Calculated properties

According to vdW-DF-C09, the (11-20) surface of TiSiC2 (space group P3m1, no. 156) (8.0 Å film) (remark: doubtful: it includes the strain energy of another functional's geometry) has a surface energy of 2.46 J/m².

According to PBE+D3(BJ), the P(S) defect (next to 3 Mo) in WMoS4 (space group P-6m2, no. 187) (25% P) has a lattice constant a of 3.141 Å, a unit-cell parameter c of 11.91 Å, an average distance from the impurity site to the 3 nearest atoms of 2.438 Å and a lattice volume change on a per-atom basis of -2.088 %.

At the PBEsol+D3 level, a sheet of In2Te5 (space group Cmc21) (2 layers) shows a calculated E_g of 0.90 eV.

At the DFT-PBE level, the (1 1 0) surface of alpha-CuInSe2 (4.2 Å film) shows an ionisation energy of 5.27 eV. In the lab, CuInSe2 (I-42d) shows an ionisation energy of 5.65 eV (single crystal, (011) face, photoelectron spectroscopy).

According to DFT-PBE, the (1 1 0) surface of CoPtNiAl3 (space group C2/m, no. 12) (4.9 Å film) has a net magnetic moment μ of 0.00 μ_B/atom.

At the PET-MAD-S 1.6+D3(BJ) (machine-learned potential) level, a sheet of HfSnSe3S shows a mixing enthalpy ΔH_mix with respect to HfSnS4 and HfSnSe4 in the same 2D structure of -7.265 meV per atom.

According to MS2, a sheet of GaSe (space group P-6m2) (1 layer) has an ionisation energy of 6.08 eV. Experimentally, GaSe (P-6m2) has an ionisation energy of 5.4 eV (ultraviolet photoemission in ultrahigh vacuum).

At the DFT-PBEsol level, the (0001) surface of phenacite-type Ge3N4 (4.6 Å film) shows a calculated minimum direct band gap of 0.412 eV.

According to DFT-PBE, CoNiSi2 (space group P2_1, no. 4) has a near-Fermi-level density of states (DOS, window half-width ≈ 0.2 eV) of 0.422 states/eV per atom.

At the SevenNet-0+D3(BJ) (machine-learned potential) level, the V(O)[0] defect (next to 2 Al) in InAlO3 (space group R32, no. 155) (40-atom cell, from the pure elements) shows a ΔE_f of 5.07 eV.

At the r²SCAN+rVV10 level, PbSnI4 (space group R-3m) (remark: doubtful: it includes the strain energy of another functional's geometry) shows an E_form of -0.90 eV/atom.

According to PBE+D4, the (1 1 0) surface of Ag2Cu2Al (space group I4mm, no. 107) (6.3 Å film) has a near-Fermi-level density of states (DOS, window half-width ≈ 0.2 eV) of 0.369 states/eV per atom.

At the MACE-MPA-0 (machine-learned potential) level, the V(Ga)[0] defect in In2GaAs3 (space group I-4m2, no. 119) (30-atom cell, from the pure elements) shows a ΔE_f of 1.99 eV.

At the DFT-HSE06 level, the (11-20) surface of In2AsSb (space group P3m1, no. 156) (6.7 Å film) shows a calculated E_g of 1.33 eV. Measurements on InAs0.50Sb0.50 (alloy, zinc blende, F-43m) find a band gap of 0.11 eV (film, 5 K, magneto-infrared transmission).

According to PBE+D3(BJ), a neutral Ti-on-Li antisite in LiTi3S6 (space group P-3m1) (40-atom cell) has an average displacement of first-nearest-neighbor atoms away from the defect site of -0.043 Å and a max. displacement of host atoms of 0.081 Å.

At the DFT-PBEsol level, the (1 1 0) surface of Fe2PtPd (space group Pmmm, no. 47) (4.3 Å film) shows a mean distance to the closest neighbouring atom of 2.505 Å, a height difference between the highest and lowest nuclei in the film of 2.285 Å and a minimum interatomic distance of 2.460 Å.

At the WC level, the (1 0 0) surface of LiCoPO4 (space group I-4, no. 82) (9.5 Å film) shows a maximum local spin moment of 2.592 μB.

According to r²SCAN+rVV10, LaRhSi3 (space group I4mm, no. 107) has a near-Fermi-level density of states (DOS, window half-width ≈ 0.2 eV) of 0.337 states/eV per atom.

According to DFT-PBEsol, the (1 1 0) surface of PdPtS2 (space group Pmm2, no. 25) (15.1 Å film) has a mean distance to the closest neighbouring atom of 2.278 Å, a height difference between the highest and lowest nuclei in the film of 13.34 Å and a minimum interatomic distance of 2.222 Å.

At the HSE06@PBE level, a two-dimensional (2D) nanosheet of BiSbTe3 (space group R3m, no. 160) (2 layers) shows a calculated E_g of 0.69 eV.

According to PBE+D3(BJ), La3ScGa2Te9 (space group P31m, no. 157) has a hole eff. mass (directional harmonic avg.) of 0.574 m_0 and a ΔH_mix relative to LaScTe3 (P3m1) and LaGaTe3 (P3m1) of 6.607 meV per atom.

According to MACE-MPA-0 (machine-learned potential), FeCo2Pt (space group Pmmm, no. 47) has a shear modulus (VRH average) of 73.55 GPa, an E_Hill of 195.3 GPa, a Poisson's ratio (Voigt–Reuss–Hill average) of 0.328, a longitudinal sound velocity v_l (polycrystalline) of 4.861 km s⁻¹, a transverse sound velocity v_t of the polycrystalline aggregate of 2.460 km s⁻¹ and a θ_D from the mean sound velocity of 352.9 K.

At the PBE+D3(BJ) level, the P(S) defect (next to 3 Mo) in TaMoS4 (space group P-6m2, no. 187) (1 in 16) shows a substitutional energy of 1.76 eV.

According to DFT-PBEsol, the (11-20) surface of LiNbO3-type LiTaO3 (10.3 Å film) has a mean distance to the closest neighbouring atom of 1.896 Å, a height difference between the highest and lowest nuclei in the film of 9.675 Å and a minimum interatomic distance of 1.794 Å.

According to DFT-PBE, Na4B2O5 (space group C2/c, no. 15) has a Na–neighbour distance averaged over the 4 closest atoms of 2.399 Å.

According to PET-OMAD-S (machine-learned potential), Au3NbSe3S (space group R3m, no. 160) has a compression modulus of 37 GPa.

According to RPBE, the (1 0 0) surface of LaIrSi3 (space group I4mm, no. 107) (6.4 Å film) has a work function Φ of 3.98 eV.

At the DFT-PBEsol level, MgHgS2 (space group R3m, no. 160) (under +1.5% of biaxial strain in the (0001) plane ({111} on the underlying cubic axes)) shows a lattice constant a of 4.158 Å and a unit-cell parameter c of 19.50 Å.

At the DFT (LDA) level, Ba4SeS7 (space group P1, no. 1) shows an average S nearest-neighbor distance of 2.139 Å.

At the RPBE+D3 level, the (10-10) surface of AgCl (space group P6_3mc, no. 186) (3.6 Å film) shows a CBM depth below vacuum of 3.23 eV. Measurements on AgCl (Fm-3m) find an electron affinity of 3 eV.

At the HSE06@PBE level, W2S3Se (space group Pm, no. 6) shows a calculated minimum direct band gap of 2.029 eV.

According to DFT-PBE, the (1 0 0) surface of Ga2Al3P2As3 (space group Imm2, no. 44) (6.0 Å film) has a CBM depth below vacuum of 4.94 eV.